At the r2SCAN meta-GGA level, Ge₅SiN₈ [Pm] ((001) in-plane biaxial strain of -1.2%) shows a calculated direct band gap of 3.107 eV.
At the PBE0 level, Ba₂SnTiO₆ [Fm3̄m] shows a calculated direct band gap of 5.026 eV.
According to GGA-PBE, BC₂N [P222₁] (+2% uniaxial deformation along [001]) has a calculated direct band gap of 2.268 eV.
According to GGA-PBEsol, Ca₂FeMoO₆ [P2₁/c] ((010) in-plane biaxial strain of -1.5%) (remark: doubtful) has a calculated direct band gap of 0.217 eV.
At the GGA-PBE level, MgZn₇O₈ [P3m1] shows a calculated direct band gap of 0.964 eV.
At the PBE0@PBE level, a sheet of ZrNCl (+0.75% uniaxial strain in its plane, at right angles to a shortest lattice vector) shows a calculated direct band gap of 4.075 eV.
According to GGA-PBE, SrAl₂TiO₆ [I4̄2m] has a calculated direct band gap of 1.665 eV.
At the GW (G0W0@PBE) level, In3AlN4 [P-43m] shows a calculated direct band gap of 1.134 eV.
According to PBE0@PBE, Ta₂O₅ [Pmm2] has a calculated direct band gap of 5.074 eV. As measured, Ta2O5 (Amm2) has a band gap of 4.0 eV (powder, diffuse reflectance).
According to HSE06 hybrid DFT, GeSi₂O₆ [C2] has a calculated direct band gap of 6.880 eV.
At the GGA-PBEsol level, SnSi4C5 [P3m1] (+1.6% biaxial strain in the (0001) plane) shows a calculated direct band gap of 2.169 eV.
At the PBE0 level, HfSiO₄ [P4̄2₁m] (keeping the HfTiO₄ lattice) shows a calculated direct band gap of 5.149 eV.